DFT results

1. Ta$_{3}$Mo$_{2}$Rh (Cmmm): mBEEF (remark: doubtful: it includes the strain energy of another functional's geometry) energy of formation -0.3 eV per atom
2. (11$\bar{2}$0)-oriented TiPtGa surface (P6$_{3}$/mmc), 6.5-Å-thick slab: PET-MAD-S 1.6 (machine-learned potential) surface energy 2.0 J/m²
3. U2SbAsSe2 (P21/m), (010) surface, 8.0 Å film: DFT (PBEsol) net moment 0.8 μB per atom
4. Fe$_{3}$Co$_{4}$Pt$_{3}$Ni$_{2}$ (Pm), $\mathrm{Al_{Ni}}$ (13-fold site), 1 out of 6: optPBE-vdW density of states within about 0.4 eV of the Fermi level 1.009 states/eV per atom, spin polarisation near the Fermi level -54.37 %, net spin moment of the cell 51.12 μB, largest spin moment on one atom 2.781 μB
5. CuGaSn$_{3}$O$_{8}$ (Cm), neutral $\mathrm{V_{Sn}}$ (site 2 of 2), 26-site supercell: r2SCAN meta-GGA density of states within about 0.4 eV of the Fermi level 0.266 states/eV per atom
6. Ni$_{2}$Sn$_{2}$Sb (P$\bar{1}$), $\mathrm{Bi_{Sb}}$, 1 out of 6: DFT (PBEsol) density of states within about 0.4 eV of the Fermi level 0.458 states/eV per atom
7. PtCu$_{2}$Al (I$\bar{4}$m2), neutral $\mathrm{V_{Pt}}$, 32-site supercell: r2SCAN meta-GGA mean outward shift of the defect site's first shell of neighbours -0.051 Å, largest shift of a host atom 0.140 Å
8. (001)-oriented CrRh$_{2}$ surface (I4/mmm), 11.0-Å-thick slab: vdW-DF-C09 (remark: doubtful: it includes the strain energy of another functional's geometry) surface energy 2.6 J/m²
9. monazite-type LaAsO4 (P21/c), neutral As vacancy, 24-atom cell: r2SCAN meta-GGA net spin moment of the cell 1 μB, largest spin moment on one atom 0.318 μB
10. Mg$_{3}$Cd$_{3}$S$_{2}$Se$_{4}$ (Cm): HSE06 hybrid DFT calculated widest gap near the Fermi level 2.607 eV, calculated gap between filled and empty levels 2.607 eV
11. ZrAuZn$_{2}$ (F$\bar{4}$3m), $\mathrm{Ni_{Zn}}$ (next to 4 Au and 4 Zn), 1 out of 16: r2SCAN meta-GGA lattice constant a 6.449 Å, mean distance from the doped site to its 8 nearest neighbours 2.714 Å, change in volume per atom -0.943 %
12. ilmenite-type cobalt titanium trioxide: r2SCAN meta-GGA volume 10 Å³ per atom [measured: volume 10.31 Å³/atom (diffraction)]